Calculated properties

YAgCr2O8 [I-4, No. 82] / hybrid DFT (HSE06) / calculated least direct gap: 2.67 eV
dipotassium triselenide [Cmc21, No. 36] / hybrid DFT (HSE06) / calculated least direct gap: 1.64 eV
zirconium nitride fluoride [R-3m, No. 166] / hybrid DFT (HSE06) / calculated least direct gap: 3.20 eV
LiHgSeBr [Pmm2, No. 25] / hybrid DFT (HSE06) / calculated least direct gap: 1.24 eV / density: 5.47 g/cm³ / energy above competing phases: 36 meV/atom
TlCrS2 [R3m, No. 160] / hybrid DFT (HSE06) / calculated least direct gap: 2.00 eV
MgZrN2 [I41/amd] / hybrid DFT (HSE06) / calculated least direct gap: 1.60 eV
K3BAs2 [C2/c, No. 15] / hybrid DFT (HSE06) / calculated least direct gap: 2.40 eV
CsWO3F [Cm] / PBE0 / calculated least direct gap: 5.22 eV / density: 6.27 g/cm³
dilithium imide [Pnma, No. 62] / hybrid DFT (HSE06) / calculated least direct gap: 3.57 eV
TlAcTe2 [P63/mmc] / hybrid DFT (HSE06) / calculated least direct gap: 2.48 eV
ZnAl2P4 [Pna21] / hybrid DFT (HSE06) / calculated least direct gap: 2.51 eV
CsCN [Pmmn] / hybrid DFT (HSE06) / calculated least direct gap: 6.78 eV
aluminium tribromide [P21/c, No. 14] / hybrid DFT (HSE06) / calculated least direct gap: 5.23 eV
Rb2MgTiO4 [Cc, No. 9] / hybrid DFT (HSE06) / calculated least direct gap: 5.58 eV
barium hydride iodide [P-6m2, No. 187] / hybrid DFT (HSE06) / calculated least direct gap: 4.63 eV
KFeS2 [C2/c] / hybrid DFT (HSE06) / calculated least direct gap: 2.63 eV
Cd2Si2SbAs3 [C2, No. 5] / hybrid DFT (HSE06) / calculated least direct gap: 1.09 eV / calculated band gap with spin-orbit coupling: 1.02 eV / density: 5.12 g/cm³ / energy above competing phases: 33 meV/atom
KN3 [P4/mmm] / hybrid DFT (HSE06) / calculated least direct gap: 4.87 eV
YAP (yttrium monoaluminate) / hybrid DFT (HSE06) / calculated least direct gap: 7.36 eV
SbOBr [P21/m] / hybrid DFT (HSE06) / calculated least direct gap: 2.89 eV
BaBr2F [C2/m, No. 12] / hybrid DFT (HSE06) / calculated least direct gap: 3.30 eV
eringaite (calcium scandium silicate) / hybrid DFT (HSE06) / calculated least direct gap: 6.04 eV
Ti2Ru3Sb2 [R3m] / hybrid DFT (HSE06) / calculated least direct gap: 1.41 eV
sodium indate [Fd-3m, No. 227] / hybrid DFT (HSE06) / calculated least direct gap: 3.62 eV [experiment: NaInO2 (R-3m): band gap 3.85 eV (powder, diffuse reflectance)]